CsSc2PaS4 [P-6m2]; r2SCAN; V/N 22.6 A^3/atom
orthorhombic actinium gallium nitride (Ac4GaN5) [Cmc21, #36]; r2SCAN+rVV10; V/N 19.1 A^3/atom
tetragonal Sn8PbIn16Zn6MnSb32 [P-42m, #111]; r2SCAN+rVV10; V/N 33.5 A^3/atom
monoclinic cesium copper protactinium sulfide (CsCu2PaS4) [C2/m, #12]; HSE06; V/N 26.1 A^3/atom
orthorhombic rhodium gallium arsenide (Rh2GaAs) [Pmc21, #26]; r2SCAN+rVV10; V/N 15.1 A^3/atom
rhombohedral Sn4SbTe2 [R-3m, #166], treated as non-magnetic; r2SCAN; V/N 33.6 A^3/atom
monoclinic rubidium niobium selenide (RbNbSe2) [P21/m, #11]; r2SCAN+rVV10; V/N 24.3 A^3/atom
Cd2GeS4 [I-4]; HSE06+D3; V/N 22.7 A^3/atom
VO2F·H2O [P21]; r2SCAN+rVV10; V/N 9.4 A^3/atom
tetragonal scandium zirconium nitride (Sc4ZrN5) [I4/m, #87]; r2SCAN+rVV10; V/N 11.4 A^3/atom
trigonal gallium titanium oxide (Ga2Ti49O25) [P3m1, #156]; r2SCAN; V/N 12.2 A^3/atom
orthorhombic potassium barium copper oxide (KBaCu3O6) [Immm, #71]; r2SCAN+U; V/N 16.3 A^3/atom
tetragonal ZnSr2AsN [P4/mmm, #123]; r2SCAN; V/N 21.7 A^3/atom
BaSr3B8S16 [P222]; r2SCAN; V/N 20.1 A^3/atom
tetragonal calcium scandium antimonide (CaScSb) [P4/nmm, #129]; r2SCAN+rVV10; V/N 27.0 A^3/atom
sulvanite-type TaCu3Te4; r2SCAN+rVV10; V/N 25.8 A^3/atom
MgBe2N2 [P63/mmc]; r2SCAN; V/N 7.7 A^3/atom; vs experiment: MgBe2N2 (P-3m1): volume = 7.70 Å³/atom (diffraction)
GdMgAlO4 [P21/c]; r2SCAN; V/N 10.3 A^3/atom
orthorhombic strontium lanthanum yttrium oxide (SrLaYO4) [Pnma, #62]; r2SCAN; V/N 15.5 A^3/atom
orthorhombic AgBa4LiNa2Te4F4 [P222, #16]; r2SCAN; V/N 26.3 A^3/atom
monoclinic rubidium yttrium tin oxide (RbYSn2O6) [P21/c, #14]; r2SCAN+rVV10; V/N 13.9 A^3/atom
orthorhombic aluminum vanadium oxide (AlV2O4) [Imma, #74]; r2SCAN; V/N 10.1 A^3/atom; vs experiment: AlV2O4 (Fd-3m): volume = 9.82 Å³/atom (diffraction)
monoclinic sodium zinc cobalt oxide (Na2ZnCoO4) [P2/c, #13]; r2SCAN; V/N 10.0 A^3/atom
Ba4Ge3O10 [C2/c]; r2SCAN; V/N 16.9 A^3/atom